LuGdBr<sub>6</sub>, 2D form by GGA-PBE => magnetic moment 0.88 Bohr magnetons per atom
ordered GaP<sub>0.2</sub>As<sub>0.8</sub> (#82), under biaxial strain of +1.5% in the (001) plane by GW (G0W0 from PBE) => calculated minimum vertical band gap 0.944 eV [observed: unstrained GaP0.2As0.8 (alloy, F-43m): band gap 1.65 eV (300 K, direct, electroreflectance)]
Ga<sub>6</sub>Cr<sub>6</sub>Lu (#191) by GGA-PBE => maximum local spin moment 0.000 μ_B
GaV<sub>3</sub>Ta<sub>3</sub>Ge (#146), under biaxial strain of -1.5% in the (10-10) plane by GGA-PBEsol => N(E) within ~0.2 eV of E<sub>F</sub> 1.369 states/eV per atom, E(ε) − E(0) 4.396 meV atom⁻¹, mean in-plane stress σ<sub>∥</sub> (positive = tensile) -3.896 GPa
IrRuGeSi (#99) by GGA-PBEsol => ΔH<sub>f</sub> -0.37 eV/atom
Li<sub>5</sub>As (#155) by GGA-PBE => N(E) within ~0.2 eV of E<sub>F</sub> 0.362 states/eV per atom
ordered RbGeCl<sub>1.5</sub>Br<sub>1.5</sub> (#115) by GGA-PBEsol => volumetric mass density 3.668 g/cc, mean nearest-neighbor separation 2.852 Å, a-axis lattice constant 5.311 Å, lattice parameter c 10.63 Å, ⟨d<sub>NN</sub>⟩ (Rb site, 12-fold coordination) 3.757 Å
GaPO<sub>4</sub> (#82), uniaxial [110] strain of +3.6%, laterally clamped by MACE-MPA-0 (machine-learned potential) => E(ε) − E(0) 2.739 meV atom⁻¹, tension-positive uniaxial stress 1.543 GPa
Al<sub>3</sub>Nb (#65) by DFT-LDA => N(E) within ~0.2 eV of E<sub>F</sub> 0.518 states/eV per atom, mean magnitude of the group velocity on the Fermi surface 5.201 10⁵ m/s
PbNiCoS<sub>4</sub> (#8) by GGA-PBEsol => N(E) within ~0.2 eV of E<sub>F</sub> 0.562 states/eV per atom
TiCu<sub>2</sub>Au (#216) by SevenNet-l3i5 (machine-learned potential) => atomic volume 14.7 A^3/atom
YSc2In2N5 (Immm), -0.8% biaxial strain in the (001) plane by GGA-PBE => atomic volume 12.7 A^3/atom
SnPdZr (#216), under biaxial strain of -1.5% in the (111) plane by GGA-PBE => atomic volume 21.4 A^3/atom [observed: unstrained SnPdZr (F-43m): volume 21.05 Å³/atom (diffraction)]
GeGa<sub>2</sub>Te<sub>4</sub> (#166) by rVV10 => volumetric mass density 5.997 g/cc, mean nearest-neighbor separation 2.854 Å, a-axis lattice constant 4.152 Å, lattice parameter c 40.21 Å, ⟨d<sub>NN</sub>⟩ (Ga site, 6-fold coordination) 2.961 Å
HfTiO4 (Pc), -0.5% biaxial strain in the (001) plane by GGA-PBE => calculated energy band gap 2.86 eV [observed: HfTiO4 (orthorhombic, Pbcn): optical gap 3.42 eV (film, as deposited, indirect allowed transition, XPS Hf:Ti 0.48:0.52, optical absorption)]
Ti2CS (P63/mmc), at 4 GPa by GGA-PBE => N(E) within ~0.2 eV of E<sub>F</sub> 0.258 states/eV per atom